trigonal ZrSeS in No. 156, T = 300 K; r2SCAN+rVV10; 3rd-order/2nd-order force ratio in percent for thermal displacements with classical statistics: 18; percentage contribution of four-phonon processes to the scattering of heat-carrying phonons: 7; percentage of κ<sub>lat</sub> carried by phonon coherences: 1
trigonal Ca<sub>4</sub>Bi<sub>2</sub>O<sub>9</sub> in No. 165; DFT (r2SCAN); electron Fröhlich parameter α<sub>e</sub>: 1.66; electron polaron binding energy: 107 meV; polaron mass for electrons: 0.70 m_e; effective longitudinal optical phonon frequency: 63 meV
Ba3SrMg2Si4O14 in Cm, at 300 K; DFT (r2SCAN); lattice thermal conductivity: 2.7 W/(m K); lattice contribution to thermal conductivity in the isotopically pure limit: 2.7 W/(m K); lattice thermal conductivity including grain-boundary scattering (100 nm grains): 2.0 W/(m K); lattice contribution to the thermal diffusivity: 1.4 mm²/s; constant-volume heat capacity: 1.97 MJ/(m³ K); anharmonic linewidth/frequency (heat-capacity-weighted, %): 2.2
hexagonal ScPdGe in No. 189; DFT (r2SCAN); single-axis rms displacement u<sub>rms</sub> (Sc, 298 K): 0.083 Å; single-axis rms displacement u<sub>rms</sub> (Pd, 298 K): 0.090 Å; single-axis rms displacement u<sub>rms</sub> (Ge, 298 K): 0.080 Å
rhombohedral Sr<sub>2</sub>Ti<sub>7</sub>O<sub>16</sub> in No. 148; DFT (r2SCAN); high-frequency dielectric constant ε<sub>∞</sub>: 6.22; ionic contribution to the dielectric constant: 91.9; optical index n: 2.49; Δn: 0.079; reflectivity below the band gap: 0.183; high-frequency polarizability α<sub>∞</sub>: 40.7 Å³ per formula unit
orthorhombic BaIn<sub>2</sub> in No. 74; DFT (r2SCAN); averaged Ba self-IFC: 50 N/m; averaged In self-IFC: 66 N/m
tetragonal Na<sub>5</sub>Pr<sub>4</sub>Ge<sub>4</sub>O<sub>16</sub>F in No. 82; DFT (r2SCAN); Kurtz–Perry effective second-harmonic generation coefficient d<sub>KP</sub>: 0.32 pm/V; d<sub>max</sub> for E(2ω) ∥ E(ω): 0.44 pm/V; nonlinear optical Miller delta δ<sub>M</sub>: 0.030 pm/V
RbCoCl3 in P63/mmc; r2SCAN+U+rVV10 and HSE06; high-frequency dielectric constant ε<sub>∞</sub>: 2.94; ionic contribution to the dielectric constant: 4.68; optical index n: 1.72; Δn: 0.073; reflectivity below the band gap: 0.069; high-frequency polarizability α<sub>∞</sub>: 11.6 Å³ per formula unit [observed: refractive index 1.668 (at 589 nm, in the basal plane, grain immersion in white light)]
orthorhombic MgCdTe<sub>2</sub> in No. 26, p-type carriers; r2SCAN + SOC; peak τ-scaled power factor σS²/τ at room temperature: 6.4 ×10¹⁰ W/(m K² s); peak τ-scaled power factor σS²/τ at 600 K: 17 ×10¹⁰ W/(m K² s); peak τ-scaled power factor σS²/τ at 900 K: 29 ×10¹⁰ W/(m K² s)
rhombohedral NaSr<sub>3</sub>NbO<sub>6</sub> in No. 167, p-type carriers; HSE06 + SOC; thermopower at 900 K for a doping level of 1e+18 cm⁻³: 853 μV/K; thermopower at 900 K for a doping level of 1e+19 cm⁻³: 655 μV/K; thermopower at 900 K for a doping level of 1e+20 cm⁻³: 457 μV/K; thermopower at 900 K for a doping level of 1e+21 cm⁻³: 260 μV/K
orthorhombic BaCaPb in No. 62, n-type conduction; r2SCAN + SOC (remark: The undoped crystal's own electrons and holes change the coefficient by 10 μV/K or more up to 10¹⁹ per cm³ at 600 K and up to 10²⁰ at 900 K, and the second set's often at heavier doping and lower temperature too. Those values hang on the gap, and on giving electrons and holes the same relaxation time. r2SCAN usually makes a gap too narrow. HSE06 gives these bands a gap of 0.38 eV); thermopower at 600 K for a doping level of 1e+18 cm⁻³: -169 μV/K; thermopower at 600 K for a doping level of 1e+19 cm⁻³: -253 μV/K; thermopower at 600 K for a doping level of 1e+20 cm⁻³: -131 μV/K; thermopower at 600 K for a doping level of 1e+21 cm⁻³: -77 μV/K
rhombohedral Mg<sub>2</sub>AlCr<sub>3</sub>S<sub>8</sub> in No. 166, T = 300 K; DFT (r2SCAN); 50% thermal conductivity accumulation frequency at 100 nm grain size: 96 cm-1; 90% thermal conductivity accumulation frequency at 100 nm grain size: 248 cm-1
MgIn2S4 in Fd-3m, electrons; r2SCAN + SOC; peak τ-scaled power factor σS²/τ at room temperature: 8.1 ×10¹⁰ W/(m K² s); peak τ-scaled power factor σS²/τ at 600 K: 23 ×10¹⁰ W/(m K² s); peak τ-scaled power factor σS²/τ at 900 K: 42 ×10¹⁰ W/(m K² s)
BaGaAlSe4 in P4/nbm, holes; HSE06 + SOC; peak τ-scaled power factor σS²/τ at room temperature: 8.7 ×10¹⁰ W/(m K² s); peak τ-scaled power factor σS²/τ at 600 K: 21 ×10¹⁰ W/(m K² s); peak τ-scaled power factor σS²/τ at 900 K: 28 ×10¹⁰ W/(m K² s)
orthorhombic Cd<sub>4</sub>Se<sub>3</sub>S in No. 31; r2SCAN and r2SCAN+rVV10; maximum Pockels coefficient r<sub>max</sub>: 3.72 pm/V; maximum electro-optic figure of merit n³r: 57.1 pm/V; highest n³r normalized by the relative permittivity in the field direction: 5.83 pm/V
Gd2GeO5 in Pnma; DFT (r2SCAN); mass-specific isochoric heat capacity at 298 K: 0.333 J g⁻¹ K⁻¹